Computed values

Ir₄Cu₃O₁₂ in No. 204 by r²SCAN+U → volume magnetization μ0M 0.47 T, P(EF) 27 %
Fe₃GeTe₂ in No. 194 by r²SCAN+rVV10 → volume magnetization μ0M 0.69 T, P(EF) 36 % [expt.: saturation moment per atom = 0.7391 μB (2 K, vibrating-sample magnetometry)]
PuCeNaCl₆ in No. 102 by r²SCAN+U → volume magnetization μ0M 0.29 T
MoVNbO₆ in No. 15 by r²SCAN+U → volume magnetization μ0M 0.47 T
InCa₆Si₂ in No. 71 by r²SCAN → volume magnetization μ0M 0.066 T, P(EF) 76 %
SnAg₃Br₂F₆ in No. 12 by r²SCAN → volume magnetization μ0M 0.045 T, P(EF) -50 %
InNiRbCl₆ in No. 149 by r²SCAN+U+rVV10 → volume magnetization μ0M 0.091 T
Rb5Te2Br2 in Cmce by r²SCAN+rVV10 → volume magnetization μ0M 0.031 T
SnSc₄SbN in No. 63 by r²SCAN → volume magnetization μ0M 0.13 T, P(EF) 27 %
spinel Cr₂MnS₄ in No. 227 by r²SCAN → volume magnetization μ0M 0.54 T [expt.: saturation moment per atom = 0.1757 μB (single crystal, 1.8 K, SQUID magnetometry)]
MoPu₂Ba₃O₉ in No. 10 by r²SCAN → volume magnetization μ0M 0.49 T, P(EF) 100 %
IrY₆Te₂ in No. 189 by r²SCAN+rVV10 → volume magnetization μ0M 0.034 T, P(EF) 12 %
AlMnNi₂ in No. 225 by r²SCAN → volume magnetization μ0M 1.16 T, P(EF) -56 %
Pd2AsO4 in P-1 by r²SCAN → volume magnetization μ0M 0.050 T, P(EF) 75 %
In₄Sr₄Ba₅ in No. 87 by r²SCAN → volume magnetization μ0M 0.019 T, P(EF) 10 %
Ca6Zn2Al in Immm by r²SCAN → volume magnetization μ0M 0.004 T, P(EF) -4 %
NpHgBaBr₆ in No. 149 by r²SCAN+rVV10 → volume magnetization μ0M 0.094 T
ZnCaBa₂ in No. 123 by r²SCAN → volume magnetization μ0M 0.008 T, P(EF) -2 %
YC in C2/m by r²SCAN+rVV10 → volume magnetization μ0M 0.069 T, P(EF) 8 %
SnFe₄Ti in No. 216 by r²SCAN → volume magnetization μ0M 1.14 T, P(EF) 15 %
Sn₂Co in No. 12 by r²SCAN → volume magnetization μ0M 0.18 T, P(EF) -11 %
Cr₃Bi₂O₈ in No. 186 by r²SCAN+U → volume magnetization μ0M 0.52 T, P(EF) 100 %
SnPuRbI₆ in No. 149 by r²SCAN+U → volume magnetization μ0M 0.13 T
K3NpBr6 in P21/c by r²SCAN+U → volume magnetization μ0M 0.12 T
Ti2VIr3 in Pmmm by r²SCAN → volume magnetization μ0M 0.11 T, P(EF) -2 %
NiIrTeO6 in P-31c by r²SCAN+U → volume magnetization μ0M 0.12 T, P(EF) -100 %
C₁₃H₁₁Cl₂CuN₃OS in No. 2 by r²SCAN+rVV10 → volume magnetization μ0M 0.033 T
VU₂Na₃Se₆ in No. 12 by r²SCAN → volume magnetization μ0M 0.31 T
V₃O₄F₂ in No. 2 by r²SCAN+U → volume magnetization μ0M 0.61 T
GaNbCo₂ in No. 225 by r²SCAN → volume magnetization μ0M 0.45 T, P(EF) 100 % [expt.: saturation moment per atom = 0.347 μB (at 4.2 or 5 K)]
AlGa₂La₆ in No. 71 by r²SCAN → volume magnetization μ0M 0.026 T, P(EF) 3 %
AlMn₅Zr₂B₂ in No. 127 by r²SCAN → volume magnetization μ0M 0.85 T, P(EF) -67 %